Formula & Space group & Case & Method & Remark & Result & expt. \\
\hline
BAs doped to 10^15.7 cm⁻³ with silicon, grown at 1600 °C in 10^−1 bar of hydrogen with the anion chemical potential a fraction 1 of the way from the anion-poor to the anion-rich limit, and subsequently annealed at 1000 °C & - & - & VASP (PBEsol) & - & common logarithm of the number of holes per cubic centimeter 17.63; acceptor level EA 0.0444 eV; log10 of the compensating charge concentration in cm⁻³ 14.92; log10 dopant solubility [cm^-3] 20.52; supersaturation in energy terms -2.15 eV & - \\
Al2 La1 Lu1 O6 & Pmn21 & - & DD-r²SCANH with spin-orbit coupling & - & calculated band gap Eg 7.83 eV & - \\
Al20 Th1 V2 & Fd-3m & - & r2SCAN & - & net magnetic moment μ 0.00 μ_B/atom & - \\
Cd2 I6 Sr1 & P-31m & (0001)-oriented surface & r²SCAN+rVV10 & - & E_vac − E_VBM 6.85 eV & - \\
NaTe2O4Cl & P4/mmm & - & r²SCAN+rVV10 & - & calculated band gap Eg 0.51 eV & - \\
HfO2: polar orthorhombic HfO2 with 1 H added, in charge state +1, structure 66aced & - & - & our DFT code (PBEsol) & - & E − E_initial -0.85 eV & - \\
Br1 I1 Pb1 & Pnma & - & r²SCAN+rVV10 & - & formation enthalpy -0.90 eV per atom & - \\
Cu2 O3 Si1 & Cmc21 & - & r2SCAN & - & volume 13.4 Å3/atom & - \\
Ba1 Be3 O4 & P-62c & - & r2SCAN & - & ρ 4.39 g/cm³; cohesive energy of the solid 6.04 eV per atom & - \\
P2 Pd2 Sr1 & I4/mmm & (112)-oriented surface & PBE & - & work function φ 3.65 eV & - \\
anti-litharge CuI & - & - & HSE06 & - & calculated smallest direct band-gap energy Eg,dir 2.92 eV & CuI (F-43m): band gap = 2.95 eV \\
Cl6 Na3 Tb1 & Pca21 & element: Na, temperature: 600, vacancies: 2 & PET-OMat corrected by r²SCAN, by classical dynamics & - & log₁₀ Dtr of Na (or upper bound) at 600 K for a vacancy fraction of 2% on its sublattice (classical MD, DFT-corrected potential) -5.42 cm²/s; log σ_ion (or upper bound) for Na from DFT-corrected MLIP MD at T = 600 K and 2% Na-site vacancy concentration -0.57 S/cm; Arrhenius barrier E_act for Na diffusion at a vacancy fraction of 2% on Na sites, by MD with a DFT-corrected force field 0.35 eV & - \\
Pd(111)-supported Pt3Rh overlayer (strain −1%) & - & - & RPBE & - & mean d-band energy -2.07 eV; lowest swap energy with the first subsurface layer -0.32 eV; OH adsorption energy minus the scaling prediction 0.15 eV & - \\
C1 In1 Li1 O4 & Pnma & - & PBEsol & - & net magnetic moment μ 0.00 μ_B/atom & - \\
Cu4 Si4 Tm3 & Immm & (121)-oriented surface & r2SCAN & on (121), nearest to Cu and Si & final-state energy for NH3 dissociation onto adjacent sites (r2SCAN) -1.24 eV & - \\
Mg2 O12 Pb5 & C2/m & (100)-oriented surface & r²SCAN+rVV10 & - & E_surf 0.49 J m-2 & - \\
Mo2C & Pbcn & - & r2SCAN & - & net magnetic moment μ 0.00 μ_B/atom & - \\
WSe2 containing 10^20.6 Nb atoms/cm³, grown at 1100 °C and anion richness 0.8 (0 = anion-poor, 1 = anion-rich) & - & - & our DFT code (r²SCAN) & an upper limit & log10 of the compensating charge concentration in cm⁻³ 12 & - \\
Hf2IrAl3 & R-3m & - & r2SCAN & - & calculated band gap Eg 0.00 eV & - \\
As2 Ba1 Ce1 & R-3m & - & r²SCAN+rVV10 & - & volume 30.7 Å3/atom & - \\
Si: silicon with 1 As, 1 F and 2 H added, and 2 Si removed, structure e17a4b & - & - & our DFT code (PBEsol) & - & E − E_initial -1.22 eV & - \\
Li3AgO2 & Iba2 & - & r2SCAN & - & volume 10.5 Å3/atom & - \\
Al4 Re5 Si6 & I4 & - & r2SCAN & - & formation enthalpy -0.45 eV per atom & - \\
N5 Nb2 V2 & C2/m & - & r2SCAN & - & ρ 6.31 g/cm³; decomposition energy ΔEd (compound minus competing phases) 75 meV per atom; cohesive energy of the solid 6.29 eV per atom; density of states at the Fermi level 0.24 per eV per atom & - \\